With HSE06, we obtain for CuZnScSe3 in Cm an atomic volume of 24 Å^3/atom.
Calculations on cubic Cs2RbPF6 in Fm-3m, no. 225 with r2SCAN yield an atomic volume of 20 Å^3/atom.
Calculations on trigonal LaZrCo2Si2 in P-3m1, no. 164 (-1% biaxial strain parallel to (0001)) with r2SCAN yield an atomic volume of 17 Å^3/atom.
With HSE06, we obtain for SnS2 in Pbcn an atomic volume of 22 Å^3/atom.
Calculations on orthorhombic ordered TlI0.5Cl0.5 in Amm2, no. 38 (-1% biaxial strain parallel to (001)) with rVV10 yield an atomic volume of 35 Å^3/atom.
With B1WC, we obtain for rhombohedral LiGeP in R3m, no. 160 an atomic volume of 23 Å^3/atom.
With r²SCAN+D4, we obtain for trigonal CaMg2Al6C6 in P-31m, no. 162 an atomic volume of 12 Å^3/atom.
With N12, we obtain for trigonal B2NP in P3m1, no. 156 an atomic volume of 8 Å^3/atom.
Calculations on cubic RuNiGe2 in Fm-3m, no. 225 with PBEsol yield an atomic volume of 13 Å^3/atom.
With MACE-MPA-0 (machine-learned potential), we obtain for trigonal BaY2Se3 in P-3m1, no. 164 an atomic volume of 28 Å^3/atom.
Calculations on cubic Hf3ZrC in Pm-3m, no. 221 with PET-OMAD-S (machine-learned potential) yield an atomic volume of 19 Å^3/atom.
With PBEsol, we obtain for trigonal Ga2Al2P3As in P3m1, no. 156 an atomic volume of 21 Å^3/atom.
With r2SCAN, we obtain for TiAl7 in Fm-3m an atomic volume of 16 Å^3/atom.
With r2SCAN, we obtain for hexagonal Ta3Ir2In3 in P-62m, no. 189 an atomic volume of 18 Å^3/atom.
Calculations on zinc blende MgSe (-1.5% biaxial strain parallel to (001)) with PET-OMat-S (machine-learned potential) yield an atomic volume of 27 Å^3/atom.
Calculations on rhombohedral ZrSHCl in R3m, no. 160 (uniaxial strain ε = +2.4% along [1-100]) with HSE06+D3(BJ) yield an atomic volume of 16 Å^3/atom.
Calculations on AgAlSeS in I212121 with r²SCANh+SOC yield an atomic volume of 23 Å^3/atom.
Calculations on hexagonal Ti3Zn in P63/mmc, no. 194 with PET-OMat-S (machine-learned potential) yield an atomic volume of 16 Å^3/atom.
Calculations on orthorhombic Ag2ZnSiS2Te2 in Fmm2, no. 42 with HSE06 yield an atomic volume of 25 Å^3/atom.
Calculations on tetragonal AlAsO4 in I41/amd, no. 141 with SevenNet-0 (machine-learned potential) yield an atomic volume of 10 Å^3/atom. In the lab, AlAsO4 (P3121) shows a volume of 13.61 Å³/atom (173 K, diffraction).
With r²SCAN-L, we obtain for rhombohedral Zr2InN in R-3m, no. 166 an atomic volume of 18 Å^3/atom.
With r2SCAN, we obtain for orthorhombic Hf3ZrTi2Au3Cu3 in Cmm2, no. 35 (uniaxial strain ε = +2.4% along [001]) an atomic volume of 17 Å^3/atom.
With rigid-ion Morse (force field), we obtain for rhombohedral CaSc2ZrO6 in R3, no. 146 (P = 5 GPa) an atomic volume of 12 Å^3/atom.
Calculations on tetragonal Ta3W2Ni in P4/mmm, no. 123 with PBEsol yield an atomic volume of 16 Å^3/atom.